crystal & symmetry & case & method & remark & result & experimental value \\
\hline
CrB-type niobium monoboride & - & +4.5% biaxial strain in the (010) plane & DFT-r2SCAN & - & lowest optical phonon at the zone centre (negative if imaginary) 182.8 cm⁻¹ & - \\
L21 HfCo$_2$Ga & - & -1% uniaxial strain along [111] & DFT-r2SCAN & - & lattice constant a 5.978 Å; density 11.38 g/cm³; mean distance to the nearest neighbour 2.563 Å; shortest distance from Co to its first shell of neighbours 2.560 Å; longest distance from Co to its first shell of neighbours 2.598 Å; mean transverse strain 0.262 % & unstrained HfCo2Ga (Fm-3m): a = 6.032 Å \\
Ti$_2$CuPb & P4/mmm, no. 123 & - & DFT-HSE06 & - & density of states within about 0.2 eV of the Fermi level 0.680 states/eV per atom; mean Fermi velocity 3.759 10⁵ m/s & - \\
NiCu$_2$In$_4$ & R$\bar{3}$m, no. 166 & - & r2SCAN+rVV10 & - & volume 19 Å³/atom & - \\
Nb$_4$Cu & C2/m, no. 12 & - & DFT-HSE06 & without LO-TO splitting & highest zone-center phonon 217 cm-1 & - \\
MoIr & P4/mmm, no. 123 & - & DFT-HSE06 & - & volume 15 Å³/atom & MoIr (Pmma): volume 14.64 Å³/atom (diffraction) \\
YOs$_2$Al$_2$B & P4/mmm, no. 123 & - & optB88-vdW & - & formation energy -0.5 eV/atom & - \\
Y3Co2Pd & P4/mmm & - & SevenNet-0 (machine-learned potential) & - & volume 20 Å³/atom & - \\
AgBr (silver monobromide) & P4$_2$/mnm, no. 136 & - & PET-MAD-S 1.6 (machine-learned potential) & doubtful: it relaxed to a cell whose proportions differ from the given one's by over 8% & formation energy -0.5 eV/atom & AgBr (Fm-3m): formation enthalpy -100.4 kJ/mol (298.15 K) \\
GeSb$_2$STe$_3$ & R3m, no. 160 & - & DFT-r2SCAN & doubtful: the gap is so narrow that the bands may be inverted & hole mass (harmonic mean over directions) 0.115 m_e & - \\
YFe$_2$Ga$_2$C & P4/mmm, no. 123 & - & DFT-PBEsol & - & formation energy -0.4 eV/atom & - \\
LiOsF6 & P312 & - & DFT-HSE06 & - & magnetic moment 0.4 μB/atom & - \\
WMoO6 & R3m & +2% uniaxial strain along [0001] & AM05 & - & volume 14 Å³/atom & - \\
NaCd$_2$GaO$_4$ & I$\bar{4}$2m, no. 121 & - & DFT-r2SCAN & - & lowest optical phonon at the zone centre (negative if imaginary) 95.21 cm⁻¹ & - \\
BaMgAg2 & R-3m & - & BEEF-vdW & - & formation energy -0.3 eV/atom & - \\
RhPtNiAl$_3$ & P3m1, no. 156 & -1.5% biaxial strain in the (0001) plane & DFT-PBEsol & - & volume 13 Å³/atom & - \\